SevenNet-0 (machine-learned potential) predicts that AlB2-type magnesium diboride has a volume of 9.6 Å³ per atom. Experiment gives MgB2 (P6/mmm) a volume of 9.68 Å³/atom (diffraction).

GGA-PBEsol gives K2HfH4F2 in Amm2, orthorhombic a volume of 12.5 Å³ per atom.

GGA-PBEsol predicts that MgCd2Zn3S6 in P31m, trigonal has a volume of 21.5 Å³ per atom.

r²SCAN predicts that Cu4LaSb3O4S2Se2 in I4mm, tetragonal has a volume of 16.2 Å³ per atom.

HSE gives rocksalt stannous selenide in Fm-3m, cubic a volume of 27.1 Å³ per atom. When it is measured, the volume is 27.27 Å³/atom (diffraction).

MACE-MPA-0 (machine-learned potential) gives strontium metatantalate in P-31m, trigonal a volume of 14.9 Å³ per atom. Measurements on SrTa2O6 (Pnma) find a volume of 13.12 Å³/atom (diffraction).

HSE06+D3(BJ) predicts that Cu3AlIn2Se6 in C2 has a volume of 21.2 Å³ per atom.

PET-OMat-S (machine-learned potential) gives Ba4CaZn in P4/mmm, tetragonal a volume of 50.3 Å³ per atom.

r²SCAN gives HfZr7S4 in Cm, monoclinic a volume of 20.3 Å³ per atom.

r²SCAN predicts that Cr8Rh in I4/mmm has a volume of 11.7 Å³ per atom.

PET-OMAD-S (machine-learned potential) gives BaCaZn in P4/mmm, tetragonal a volume of 34.3 Å³ per atom.

SG4 predicts that SrPtAlGaSi in C2, monoclinic has a volume of 19.3 Å³ per atom.

r²SCAN predicts that Be2Ge2PSb3 in C2, monoclinic has a volume of 23.2 Å³ per atom.

r2SCAN+D3(BJ)-ATM gives Nb4AlGeC2 in P-6m2 a volume of 14.3 Å³ per atom.

PET-OMAD-S (machine-learned potential) predicts that tantalum monophosphide in I41md, tetragonal has a volume of 15.5 Å³ per atom.

PET-OMat-S+D3(BJ) (machine-learned potential) predicts that In2Ga3PAs4 in Imm2, orthorhombic has a volume of 24.5 Å³ per atom.

MACE-MPA-0 (machine-learned potential) predicts that V7Sn in I4/mmm, tetragonal has a volume of 14.3 Å³ per atom.

PET-OMat-S (machine-learned potential) gives Sc2Co2RhSn2 in Cm, monoclinic a volume of 17.2 Å³ per atom.

r²SCAN predicts that Mg2HgHf3Ti3Ag3 in Cmm2, orthorhombic has a volume of 19.1 Å³ per atom.

PET-OMAD-S+D3(BJ) (machine-learned potential) gives In2TeS in Cm, monoclinic a volume of 28.7 Å³ per atom.

MACE-MPA-0 (machine-learned potential) gives NiPd4Ag3 in Fmmm, orthorhombic a volume of 15.8 Å³ per atom.

r²SCAN predicts that Cd4OSe2S in Pc has a volume of 24.4 Å³ per atom.

PET-OMat-S (machine-learned potential) predicts that Co4Si3Ge in Cm, monoclinic has a volume of 12.3 Å³ per atom.

r2SCAN+D3(BJ) gives Hf2TiPtS8 in P2/m, monoclinic a volume of 20.7 Å³ per atom.

GGA-PBEsol predicts that Gd2Tl in P63/mmc has a volume of 27.7 Å³ per atom. As measured, Gd2Tl (P63/mmc) has a volume of 28.34 Å³/atom (diffraction).

r²SCAN predicts that In3Ag5 in Amm2 has a volume of 19.2 Å³ per atom.

r²SCAN gives Zr3NbGa2C2 in P3m1 a volume of 16.3 Å³ per atom.

r2SCAN+D3(BJ) gives Sb3AsSe8 in Cm, monoclinic a volume of 26.7 Å³ per atom.

rev-vdW-DF2 predicts that Hf2ZrSSe5 in Cm, monoclinic has a volume of 24.5 Å³ per atom.

PBEsol+D3 gives SrCaBi2O6 in R3, rhombohedral a volume of 15.6 Å³ per atom.

PET-OMat-S (machine-learned potential) predicts that TaNb5Se24I2 in Cccm has a volume of 29.4 Å³ per atom.

HSEsol gives CdIn2GeN4 in I-42m, tetragonal a volume of 13.9 Å³ per atom.